crystal & space group & system & observed & method & remark & result \\
\hline
AuSe$_{2}$Tl & I$\bar{4}$m2 & -1% biaxial strain in the (001) plane & - & PBEsol & - & electronic density of states near the Fermi level (within about 0.2 eV) 0.667 states/eV per atom; average electron speed at the Fermi level 4.528 10⁵ m/s; E$_{strain}$ 0.296 meV atom⁻¹; mean biaxial stress (tension positive) -0.219 GPa \\
Pb2TiSnO6 & P4/mmm & - & - & SevenNet-l3i5+D3(BJ) (machine-learned potential) & - & wavenumber of the lowest-lying optical phonon at the Brillouin zone centre (negative if imaginary) -173.2 cm⁻¹ \\
spinel O$_{4}$Sc$_{2}$Zn & - & - & - & SevenNet-0 (machine-learned potential) & - & formation energy -2.94 eV/atom \\
LaOS & Cmce & -0.75% uniaxial strain along [100] & unstrained LaOS (Cmce): highest zone-centre phonon 498 cm⁻¹ (powder, Raman) & PBEsol & without LO-TO splitting & highest optical phonon frequency at Γ 502 cm⁻¹ \\
Al$_{2}$BaO$_{6}$Ti & P4/mmm & - & - & PBEsol & - & mass per unit volume 5.413 g cm⁻³; mean NN distance 1.982 angstrom; a-axis length 3.729 angstrom; cell length c 7.391 angstrom; mean Ti-site bond distance (CN = 12) 2.494 angstrom \\
Co2PtSi6 & P-3m1 & - & - & PBE & - & electronic density of states near the Fermi level (within about 0.2 eV) 0.255 states/eV per atom \\
WCr7 & P2/m & - & - & PBEsol & - & electronic density of states near the Fermi level (within about 0.2 eV) 0.719 states/eV per atom \\
CoRu$_{3}$Si$_{10}$Ti & R3m & - & - & vdW-DF & doubtful: it includes the strain energy of another functional's geometry & formation energy -0.13 eV/atom \\
MnFe2Co & P3m1 & - & - & PBE & - & electronic density of states near the Fermi level (within about 0.2 eV) 1.310 states/eV per atom; average electron speed at the Fermi level 2.807 10⁵ m/s \\
Ba$_{3}$GeSe$_{4}$ & Pm$\bar{3}$m & - & - & PET-MAD-S 1.6 (machine-learned potential) & - & G$_{VRH}$ 24.07 GPa; Young's modulus (Voigt–Reuss–Hill average) 60.98 GPa; elastic stiffness constant C$_{11}$ 99.75 GPa; elastic stiffness constant C$_{12}$ 15.43 GPa; elastic stiffness constant C$_{44}$ 16.24 GPa; polycrystalline Poisson's ratio ν (Hill average) 0.267 \\
ordered Mg$_{0.75}$Zn$_{0.25}$O & Pm$\bar{3}$m & +1.2% uniaxial strain along [111] & - & rigid-ion Morse (force field) & - & E$_{strain}$ 1.148 meV atom⁻¹; stress along the uniaxial loading direction (positive for tension) 3.279 GPa \\
W2MoSi6 & C222 & +1% uniaxial strain along [001] & - & PBE & - & E$_{strain}$ 1.357 meV atom⁻¹; stress along the uniaxial loading direction (positive for tension) 3.246 GPa \\